tetragonal La2FeIr4Ge3 [P-4m2], Ar_{i}⁰, 30-atom simulation cell, with respect to the elemental phases by PET-OMat-S (machine-learned potential) (remark: not the ground state) => energy of formation 6.1 eV
hexagonal Ti7Ni3 [P63mc], (10-10)-oriented surface, t_film = 13.5 Å by BLYP => work function 2.4 eV
HfNb5B4 [P4/m] by HISS => average volume per atom 13 Å³/atom
La3RhNi2Sn3 [P-62m], (10-10) surface, 19.2 Å film by HISS => work function 2.6 eV
rhombohedral HfNb3O6 [R-3], Lu_{Hf}, 1 in every 4 substituted by SOGGA (remark: doubtful: the moment doesn't fit the electron count, so bands are partly filled on this k-mesh) => calculated maximum gap around the Fermi energy 1.018 eV, calculated energy gap between occupied and unoccupied states 0.000 eV
Au8Ge [I4/mmm], (110) surface, 12.3 Å film by DFT (LDA) => electronic density of states near the Fermi level (within about 0.2 eV) 0.290 states/eV per atom
rhombohedral HfInSe2 [R3m], (11-20)-oriented surface, t_film = 7.2 Å by DFT (LDA) => electronic density of states near the Fermi level (within about 0.2 eV) 0.483 states/eV per atom
monoclinic La4SeS3O4 [Cm] by DFT (PBEsol) => electron effective mass m* 0.51 m_e
Fe2PdNi6 [C2/m] by DFT (PBEsol) => formation energy per atom 0.0 eV/atom
tetragonal Sc3Pd12Sb [P4/mmm], C_{i}⁰, 32 atoms per supercell by DFT (PBEsol) => electronic density of states near the Fermi level (within about 0.4 eV) 0.386 states/eV per atom
trigonal SrRu2O6 [P-31m], In_{Ru}, x_In = 16.7% by PBEsol+DMFT => largest lasting magnetic moment of any d shell in the paramagnetic regime 1.367 Bohr magnetons, maximum instantaneous local moment of a d shell 2.081 Bohr magnetons
zircon-type yttrium orthovanadate by DFT (r2SCAN) => average volume per atom 13 Å³/atom; vs experimental value: volume = 13.28 Å³/atom (diffraction)
trigonal Hf3PtS8 [P-3m1], Ga_{Pt}, 1 in every 4 substituted by MGGAC (remark: doubtful) => calculated maximum gap around the Fermi energy 0.939 eV
Ni2AuCuSn4 [P-3m1], (10-10) surface, 7.0 Å film by GAM => calculated band gap 0.0 eV
Pb4CdS5 [Immm], (100) surface, 8.2 Å film by DFT (r2SCAN) (remark: doubtful: the cells may differ in a second way, such as a distortion that only some of them made, so their differences needn't come from the stated change) => E_vac − E_CBM 3.2 eV
orthorhombic PuOsB4 [Cmmm], (010)-oriented surface, t_film = 14.1 Å by DFT (LDA) (remark: not the ground state) => magnetization M 0.7 Bohr magnetons per atom